Simulation summary

crystal, space group, system, functional, remark, result, lab value
WSSe, R3m, "sheet, 1 layer", DFT (PBE), -, direction-averaged hole mass m_h (harmonic mean) 0.475 m₀, -
(10-10) TaW₂ surface, "P-3m1, #164", 15.8 Å thick, WC, -, work function φ 4.35 eV, -
GaAlS3, Cc, "(010) surface, 6.4 Å film", HSE06@PBE, -, calculated band-gap energy 3.29 eV, -
reidite (ZrSiO₄), "I4₁/a, #88", "neutral zirconium vacancy defect, 24-atom cell, chemical potentials of the pure elements", SevenNet-l3i5+D3(BJ) (machine-learned potential), -, formation energy 16.37 eV, -
Ti₃HfO₈, "C222, #21", "nitrogen-on-oxygen substitution (site 1 of 3), site fraction 1/24", DFT (PBEsol), doubtful, largest on-site spin moment 0.531 μB, -
(001) Hf₃C₂N surface, "I4/mmm, #139", 20.6 Å thick, WC, doubtful: it includes the strain energy of another functional's geometry, surface energy per unit area 1.99 J m-2, -
GaIn₃PAs₃, "Pmm2, #25", -, DFT (PBEsol), -, lattice constant a 4.189 Å; lattice constant b 4.194 Å; lattice parameter c 11.89 Å, -
(110) cubic InP surface, "F-43m, #216", 22.8 Å thick, AM05, "doubtful: the run may have ended in a false, metastable or unconverged electronic or spin state", work function φ 5.10 eV, work function 4.65 eV ((110) face)
(11-20) HgGeNAs surface, "P3m1, #156", 7.7 Å thick, PBEsol+D3(BJ), doubtful: it includes the strain energy of another functional's geometry, surface energy per unit area 0.74 J m-2, -
(010) Sn₂CuAu surface, "Pnnm, #58", 3.6 Å thick, rev-vdW-DF2, -, work function φ 4.45 eV, -
ZnMgO₂, "Pmc2₁, #26", -, HSE06@PBE, -, calculated smallest direct gap 3.862 eV, "ZnMgO2 (alloy, P63mc): band gap 4.5 eV (film)"
MoWO₆, "Pmn2₁, #31", "2D sheet, 2L", HSE06@PBE, -, calculated band-gap energy 2.81 eV, -
SrCa3Mg8, P3m1, -, DFT (PBE), doubtful: it includes the strain energy of another functional's geometry, heat of formation -0.13 eV atom⁻¹, -
In3P2As, I4/mmm, "(100) surface, 7.8 Å film", DFT (PBEsol), -, work function φ 4.81 eV, -
PtHfSeSTe₂, -, 2D sheet, rSCAN, doubtful, work function φ 4.49 eV, -
GaScY₂N₄, "R-3m, #166", -, hybrid DFT (HSE06), -, calculated largest spacing between adjacent energy levels near the Fermi level 1.575 eV; calculated HOMO-LUMO energy gap ΔE_HL 1.575 eV, -
ZrN, -, "(10-10) surface slab, roughly 8 Å in thickness, outermost Zr sites occupied by Hf", DFT (LDA), -, work function φ 3.89 eV, -
(010) Mg₂SiO₄ surface, "Pbam, #55", 13.2 Å thick, DFT (PBEsol), -, mean NN distance 1.849 Å; film thickness measured between the outermost atomic centers 11.98 Å; separation of the closest pair of atoms 1.721 Å, -
NiPdGeSi, -, "(100) surface slab, approximately 8 Å thick, indexed in the ordered unit cell, with Ta on the outermost Ge sites", DFT (PBEsol), -, work function φ 4.44 eV, -
(100) NiCoBaAs₂ surface, "I-4m2, #119", 5.9 Å thick, DFT (PBEsol), -, "near-Fermi-level density of states (DOS, window half-width ≈ 0.2 eV) 0.595 states/eV per atom", -
SnNbSe₂Te₂, "P2/m, #10", -, PBE+D3(BJ), -, lattice constant a 6.118 Å; lattice constant b 3.675 Å; lattice parameter c 7.057 Å; ρ 6.539 g/cc; mean NN distance 2.686 Å; lattice angle β of the conventional cell 90.20 °, -
HfSi₂, -, "(110) surface slab, around 11 Å in thickness", DFT (PBE), -, lattice constant a 3.663 Å; lattice constant b 7.520 Å; mean NN distance 2.528 Å; thickness t measured between outermost atomic centres 9.458 Å, -
CsCl-type ZnLa, "Pm-3m, #221", -, DFT (PBE), -, heat of formation -0.32 eV atom⁻¹, "formation enthalpy -59.99 kJ/mol (powder, 298 K, solution calorimetry in liquid tin)"
Sn6Ge3PbSi2, C2, "(100) surface, 13.3 Å film", PET-OMAD-S (machine-learned potential), -, surface energy per unit area 0.81 J m-2, -